orthorhombic AgMg2GaSe4 (#31) by DFT-r2SCAN -> volume per atom 25.7 A^3/atom
CO2-III (Cmce) by rev-vdW-DF2 -> volume per atom 14.8 A^3/atom; vs experiment: CO2 (Pa-3): volume 14.82 Å³/atom (150 K, diffraction)
chalcopyrite-type NaPN2 by DFT-r2SCAN -> volume per atom 10.7 A^3/atom; vs experiment: volume 10.78 Å³/atom (diffraction)
tetragonal AgZn2GaSe4 (#121) by r2SCANh -> volume per atom 23.7 A^3/atom
hexagonal SrGaAsO (#186) by DFT-HSE06 -> volume per atom 20.8 A^3/atom
hexagonal HfZrN2 (#194) by DFT-r2SCAN -> volume per atom 11.9 A^3/atom
ullmannite-type PdSbS (P213) by DFT-PBEsol -> volume per atom 19.5 A^3/atom
monoclinic hafnia by r2SCAN+U -> volume per atom 11.5 A^3/atom; vs experiment: volume 11.53 Å³/atom (diffraction)